DFT results

According to PET-OMat-S (machine-learned potential), orthorhombic Ni6GaBi intermetallic (#25) (ε_biax = +3% in the (010) plane) has a volume per atom of 13.0 Å^3/atom.

At the WC level, cubic K2AgAsI6 (#225) (under 2 GPa) shows a volume per atom of 35.8 Å^3/atom.

At the DFT (PBEsol) level, tetragonal indium gallium aluminum nitride InGaAl2N4 (#82) (under 10 GPa) shows an a-axis length of 4.490 Å, a unit-cell edge length c of 8.897 Å, a D_calc of 5.454 g/cm3 and a mean nearest-neighbor separation of 1.902 Å.

According to DFT (PBE), Hf3TiO8 (I-42m) (-2.4% uniaxial strain along [110]) has a volume per atom of 11.0 Å^3/atom.

According to PET-OMat-S (machine-learned potential), In5PAs2Sb2 (Cm) (-3.6% biaxial strain in the (010) plane) has a strain energy of 23.34 meV atom⁻¹ and a direction-averaged in-plane stress σip (positive for tension) of -3.312 GPa.

At the DFT (PBE) level, orthorhombic calcium titanium trioxide (#74) shows a volume per atom of 11.5 Å^3/atom. When CaTiO3 (Pnma) is measured, the volume is 11.17 Å³/atom (diffraction).

At the DFT (PBEsol) level, rhombohedral gold gallium sulfide AuGaS2 (#166) shows a D_calc of 6.933 g/cm3, a mean nearest-neighbor separation of 2.318 Å, an a-axis length of 3.580 Å, a unit-cell edge length c of 21.41 Å and a Ga-site bond length averaged over the 6 nearest neighbours of 2.437 Å.

At the DFT (r2SCAN) level, cubic gadolinium(III) nitride (#225) shows a net magnetic moment μ of 3.50 μB per atom. Experiment gives it a saturation moment per atom of 3.3 μB (0 K).

According to vdW-DF2, trigonal lanthanum bismuth gallium oxide LaBiGa2O6 (#164) (remark: doubtful: it includes the strain energy of another functional's geometry) has an enthalpy of formation of -2.19 eV atom⁻¹.

According to rev-vdW-DF2, rhombohedral PbSiCSn (#160) has an a-axis length of 3.199 Å, a unit-cell edge length c of 27.03 Å, a D_calc of 7.609 g/cm3 and a mean nearest-neighbor separation of 2.253 Å.

At the DFT (PBEsol) level, SnZnO2 (Cm) (at 12 GPa) shows a D_calc of 6.985 g/cm3, a mean nearest-neighbor separation of 1.959 Å and a smallest separation between any tin atom and another atom of 2.134 Å.

At the DFT (PBEsol) level, hexagonal close-packed vanadium metal shows a D_calc of 6.303 g/cm3, a mean nearest-neighbor separation of 2.587 Å, an a-axis length of 2.587 Å, a unit-cell edge length c of 4.632 Å and a V-site bond length averaged over the 12 nearest neighbours of 2.671 Å. In experiments on V (bcc, Im-3m), the density is 6110 kg/m³ (292 K).

According to PW91, cubic potassium copper oxide KCuO (#216) has a lowest zone-centre optic mode frequency (negative when imaginary) of -105.6 cm^-1.

According to DFT (PBE), TaVCN (R3m) (on the lattice of TaNbCN) has a density of states N(E) averaged over approximately EF ± 0.2 eV of 0.522 states/eV per atom and a Fermi velocity averaged over the Fermi surface of 3.960 10⁵ m/s.

At the DFT (PBEsol) level, tetragonal zirconium monosulfide (#129) (-2.25% biaxial strain in (001), no Poisson relaxation) shows a density of states N(E) averaged over approximately EF ± 0.2 eV of 0.630 states/eV per atom.

At the DFT (PBE) level, rhombohedral ordered HgS0.2Se0.8 (#160) (-2% [0001] uniaxial strain) shows a volume per atom of 30.0 Å^3/atom.